Calculated properties

Q: What does PBEsol give for C15 Al$_2$Sc (Fd$\bar{3}$m) (+1.5% isotropic strain within the (001) plane)?
A: The density of states within about 0.2 eV of the Fermi energy is 0.622 states/eV per atom, the strain energy is 5.375 meV/atom and the average in-plane stress (tensile positive) is 3.111 GPa.

Q: What does vdW-DF-cx give for hexagonal Ni2In (P63/mmc) (at 4.5 GPa) (remark: doubtful: the average over energy may be far from the value at the Fermi level itself, and can even change the other way)?
A: The density of states within about 0.2 eV of the Fermi energy is 0.672 states/eV per atom.

Q: What does PBEsol+D3(BJ) give for GaBAsSb (Pmm2) (remark: doubtful)?
A: The density of states within about 0.2 eV of the Fermi energy is 0.059 states/eV per atom.

Task: estimate the SCAN result for Li3Al2 (R-3m) (+3% biaxial strain in the (0001) plane, other dimensions held).
Answer: density of states within about 0.2 eV of the Fermi energy 0.194 states/eV per atom

Q: What does PBE give for rock-salt NZr (Fm$\bar{3}$m)?
A: The density of states within about 0.2 eV of the Fermi energy is 0.335 states/eV per atom, the avg. Fermi velocity v$_F$ is 10.19 10⁵ m/s, the arithmetic mean of the Voigt and Reuss shear moduli is 149.8 GPa, the Young's modulus E in the Hill approximation is 375.4 GPa, the stiffness matrix element C11 is 538.8 GPa and the stiffness matrix element C12 is 111.4 GPa.
As measured, it has a shear modulus of 159 GPa (NaCl type), a Young's modulus of 510 GPa (fcc), a C11 of 471 GPa (295 K, neutron scattering) and a C12 of 88 GPa (295 K, neutron scattering).

Task: estimate the PBEsol result for B2 RuV.
Answer: density of states within about 0.2 eV of the Fermi energy 1.526 states/eV per atom and avg. Fermi velocity v$_F$ 3.147 10⁵ m/s

Q: What does PBEsol give for HgMgNaNd (F$\bar{4}$3m) (remark: not the ground state)?
A: The density of states within about 0.2 eV of the Fermi energy is 2.365 states/eV per atom, the avg. Fermi velocity v$_F$ is 1.243 10⁵ m/s, the spin polarization ratio near the Fermi energy is 58.15 % and the largest atomic spin magnetic moment is 3.289 Bohr magnetons.

Q: What does PW91 give for ordered Sn$_{0.75}$Ge$_{0.25}$ (P$\bar{4}$m2) (ε$_{biax}$ = -2.4% in the (001) plane, all other strains zero)?
A: The density of states within about 0.2 eV of the Fermi energy is 0.076 states/eV per atom, the strain energy is 11.74 meV/atom and the average in-plane stress (tensile positive) is -2.480 GPa.

Q: What does LDA give for AlCoRu (Cmcm)?
A: The density of states within about 0.2 eV of the Fermi energy is 1.057 states/eV per atom, the spin polarization ratio near the Fermi energy is -11.78 % and the largest atomic spin magnetic moment is 1.371 Bohr magnetons.

Task: estimate the PBE result for a 2D sheet of ordered HgGaS$_{0.5}$Se$_{1.5}$ (at the lattice parameters of In$_2$Ga$_2$SSe$_3$).
Answer: density of states within about 0.2 eV of the Fermi energy 0.608 states/eV per atom

Task: estimate the r2SCAN result for L10 PdPt (P4/mmm).
Answer: density of states within about 0.2 eV of the Fermi energy 1.782 states/eV per atom and avg. Fermi velocity v$_F$ 3.345 10⁵ m/s

Q: What does optB88-vdW give for AgMgSiZn (F$\bar{4}$3m)?
A: The density of states within about 0.2 eV of the Fermi energy is 0.452 states/eV per atom and the avg. Fermi velocity v$_F$ is 9.374 10⁵ m/s.

Task: estimate the PBE result for GeTa (F$\bar{4}$3m).
Answer: density of states within about 0.2 eV of the Fermi energy 0.841 states/eV per atom and avg. Fermi velocity v$_F$ 3.756 10⁵ m/s

Task: estimate the PBE+D3(BJ) result for GaNbS4 (P-6m2).
Answer: density of states within about 0.2 eV of the Fermi energy 1.005 states/eV per atom

Q: What does PBE give for NTa (P$\bar{6}$2m) (uniaxial strain ∥ [0001]: +1.6%)?
A: The density of states within about 0.2 eV of the Fermi energy is 0.096 states/eV per atom.

Q: What does r2SCAN give for MAX-phase CGeTi$_2$ (uniaxial strain ∥ [0001]: +2%) (remark: doubtful)?
A: The density of states within about 0.2 eV of the Fermi energy is 0.396 states/eV per atom.